DFT results

1. NaCl-type thulium monotelluride, 4f in valence: r²SCAN+U (remark: without LO-TO splitting) highest optical phonon frequency at Γ 107 cm^-1 [lab value: zone-centre TO phonon 115 cm⁻¹ (IR reflectivity)]
2. paraelectric antimony sulfide iodide: vdW-DF-cx, Reuss's bound, as under hydrostatic pressure incompressibility 21 GPa
3. rutile zinc difluoride: r²SCAN, harmonic highest Γ-point phonon frequency including LO-TO splitting 521 cm^-1
4. Ag2 Ge1 In2 Se6 in Cc: HSE06+D3 average volume per atom 25.1 A^3/atom [lab value: volume 25.76 Å³/atom (diffraction)]
5. perovskite potassium cobalt trifluoride in Pm-3m: optB86b-vdW average volume per atom 13.4 A^3/atom [lab value: volume 13.49 Å³/atom (diffraction)]
6. cadmium(II) chloride in R-3m: DFT-PBEsol (remark: the highest of several in any direction) ωLO(Γ) 231 cm^-1
7. cerium tetraboride in P4/mbm: DFT (LDA) net spin moment 0.00 μB per atom
8. livingstonite HgSb4S8: DFT-PBE ε(0) 111.0 [lab value: static permittivity 105 (livingstonite, along c, 295 K, at 10 GHz, varies 90-125 between specimens)]
9. BiMn2O5 in Pbam: revPBE a-axis length 7.704 Å, b 8.651 Å, unit-cell edge length c 5.811 Å [lab value: a = 7.53, b = 8.528, c = 5.754 Å (orthorhombic Pbam, phase P1 (magnetic ground state), 10 K, synchrotron powder XRD, on the paper's own axes)]
10. barium manganese fluoride in Cmc21: SCAN incompressibility 59 GPa
11. B3 Cd4 O10 Y1 in Cm, structure relaxed at the r²SCAN level: HSE06 with spin-orbit coupling calculated band gap Eg 3.75 eV
12. h-lutetium manganite in P63cm: PBE+D3 single-crystal elastic constant C33 341 GPa, single-crystal elastic constant C44 94.7 GPa, single-crystal elastic constant C66 54.3 GPa